| Formula | Space group | System | lab value | Functional | Result |
|---|---|---|---|---|---|
| hcp magnesium metal | - | - | bulk modulus 35.4 GPa (300 K) | PET-OMAD-S (machine-learned potential) | K0 36 GPa |
| Ti2Fe | I4/mcm | - | - | LDA | calculated energy gap 0.00 eV |
| HfTiCN | P3m1 | - | - | SevenNet-l3i5 (machine-learned potential) | G_VRH 124.4 GPa; isotropic Young's modulus in the Voigt–Reuss–Hill (VRH) scheme 319.7 GPa; elastic tensor component C11 437.5 GPa; elastic tensor component C12 156.2 GPa; elastic tensor component C13 136.0 GPa; elastic tensor component C33 498.3 GPa |
| YCo2Si2 | I4/mmm | - | - | LDA | calculated energy gap 0.00 eV |
| TaW₂Mo | F4̄3m | - | - | PBE+SOC | average volume per atom 16.4 Å³ per atom |
| alpha-caesium chloride | - | - | volume 34.84 Å³/atom (diffraction) | PET-OMAD-S (machine-learned potential) | average volume per atom 33.5 Å³ per atom |
| Al₂ScInN₄ | P4mm | - | - | GW (G₀W₀@PBE) | calculated min. direct gap 2.058 eV |
| ordered Ge₀.₇₅Si₀.₂₅ | P3m1 | (0001) in-plane biaxial strain of -4.5% | - | PBE+D3(BJ) | ΔE vs. the undeformed cell 56.62 meV/atom; mean biaxial stress (tension positive) -9.727 GPa |